First-principles data

DFT-PBEsol run on fcc Cu, neutral interstitial nitrogen, 27-atom cell finished: density of states within about 0.4 eV of the Fermi level = 0.313 states/eV per atom
DFT (LDA) run on GeBi2Sb2Te7 (P3m1), neutral Bi vacancy (site 1 of 2), 48-atom cell, from the pure elements (remark: doubtful: it includes the strain energy of another functional's geometry) finished: defect formation energy = 2.91 eV
DFT-PBEsol run on CoSb2O6(1 0 0) surface (P4_2/mnm, No. 136), 4.7 Å film finished: calculated band gap = 0.00 eV; vs expt.: bulk CoSb2O6 (P42/mnm): optical gap = 1.82 eV (powder, UV-visible spectroscopy)
DFT-PBE run on Sc2Ta2GaAs(1 1 0) surface (F222, No. 22), 9.1 Å film finished: surface energy = 1.65 J/m2
DFT-PBEsol run on KAlF4 (P4/mbm, No. 127) finished: calculated widest gap near the Fermi level = 7.020 eV, calculated gap between filled and empty levels = 7.020 eV
PBE+D3(BJ) run on WMoSe3Te (P3m1, No. 156), bromine dopant on a selenium site (site 1 of 3), 1 in 12 (remark: doubtful) finished: net spin moment of the cell = 0.117 μB, largest spin moment on one atom = 0.031 μB
DFT-PBE run on monoclinic ZrO2 (P21/c), F substituting for O (3-fold site), 1 in 16 (remark: doubtful: it includes the strain energy of another functional's geometry) finished: substitution energy = 0.90 eV
r²SCAN+rVV10 run on MgPt2Al(0 0 1) surface (P2_1, No. 4), 14.9 Å film (remark: doubtful) finished: density of states within about 0.2 eV of the Fermi level = 0.314 states/eV per atom
DFT-PBEsol run on Ga2Al2N2AsP (P2), Sb substituting for P, 1 in 4 (remark: doubtful) finished: density of states within about 0.4 eV of the Fermi level = 0.116 states/eV per atom
r²SCAN+D3(BJ) run on Ga4Te3Se (P-3m1) finished: lattice constant a = 3.996 Å, lattice constant c = 33.49 Å
PBE+D3(BJ) run on LuTlAsCl (R3m, No. 160), sheet, 4 layers (remark: doubtful) finished: ionization energy = 4.99 eV
PBE+D3(BJ) run on ScAgBr4 (P2/m, No. 10), sheet, 2 layers finished: electron affinity = 4.63 eV
DFT-PBE run on InGaSe3 (R3c, No. 161) (remark: doubtful) finished: density of states within about 0.2 eV of the Fermi level = 0.032 states/eV per atom
DFT-PBEsol run on Bi4SeS5 (P21/m) finished: energy of formation = -0.40 eV/atom
DFT-PBEsol run on MgHgSe2 (P-4m2, No. 115) (remark: doubtful) finished: static permittivity = 14.5
DFT-PBE run on silver subfluoride (Ag2F) (P-3m1), neutral F interstitial, 27-atom cell finished: largest shift of a host atom = 0.259 Å